DFT results

[r2SCANh] BST50 (space group Fm3̄m, No. 225), r2SCAN-optimized structure: calculated smallest direct gap = 3.03 eV [experimental value: BaSrTi2O6 (alloy, Pm-3m): smallest direct gap = 3.96 eV (film, optical transmittance)]
[PBE0] stibnite antimony trisulfide (space group Pnma, No. 62): calculated smallest direct gap = 2.71 eV [experimental value: smallest direct gap = 1.72 eV (single crystal, direct, optical absorption)]
[PBE+D3] CaB3O3(OH)5·4H2O (space group P21/c): calculated smallest direct gap = 5.33 eV
[r2SCANh] calcium titanium silicate (space group C2/c, No. 15): calculated smallest direct gap = 4.51 eV
[evGW0] zinc germanate (space group R3̄, No. 148), r2SCAN-optimized structure: calculated smallest direct gap = 5.30 eV [experimental value: band gap = 4.6 eV (willemite)]
[B3LYP] As₂Cd₄I₃ (space group Pa3̄, No. 205), after r2SCAN+rVV10 structural relaxation: calculated smallest direct gap = 2.50 eV
[LDA] Bi₄Ce₃Pd₃ (space group I4̄3d, No. 220): calculated smallest direct gap = 0.27 eV
[r2SCANh] wolframite-type indium niobate: calculated smallest direct gap = 4.79 eV
[r2SCANh] chalcocyanite (copper sulfate): calculated smallest direct gap = 2.94 eV
[MS2] calcium iodide (space group P3̄m1, No. 164): calculated smallest direct gap = 4.82 eV
[HSEsol] CTGS (CTGS): calculated smallest direct gap = 6.02 eV
[r2SCANh] KB3O5 (space group P21/c): calculated smallest direct gap = 6.76 eV